Calculated properties

According to TM, RhPd [I41/amd] (+3% uniaxial strain along [001]) has a density of states within about 0.2 eV of the Fermi energy of 1.741 states/eV per atom, an average v_F of 2.994 10⁵ m/s, a strain-induced change in total energy of 8.092 meV atom⁻¹ and a σ_uniaxial (tensile > 0) of 6.269 GPa.
According to PBEsol, tetragonal AgCrRh₂ [P4/mmm] (on the lattice of MgCrRh2) has a calculated band-gap energy of 0.0 eV.
At the PBEsol level, tetragonal Ca₂MgNi₄In₃ [P4̄m2] shows a ΔE_f of -0.2 eV atom⁻¹.
Experiment gives BaMoO4 (I41/a) a band gap of 4.43 eV (Urbach fit of absorption edge). At the r2SCAN level, scheelite-type BaMoO4 [I41/a] shows a calculated min. direct gap of 4.461 eV.
According to PBEsol, Ti2Mn2Pt2AlGe [P-4m2] has a volume of 14 Å3/atom.
According to PBEsol, ZrNbTi2Si4 [Pmmm] has a volume of 15 Å3/atom.
According to rev-vdW-DF2, rhombohedral Li₂TeBr₆ [R3̄] has a harmonic mean of the directional hole effective masses of 1.702 m₀, an isotropic shear modulus μ (Hill approximation) of 9.19 GPa, a Young's modulus E in the Hill approximation of 23.05 GPa, a C11 of 38.63 GPa and a C12 of 10.34 GPa.
According to r2SCAN, orthorhombic Y₄SnPTe₂ [Imma] (C2/m order with 46% unlike pairs) has a volume of 28 Å3/atom.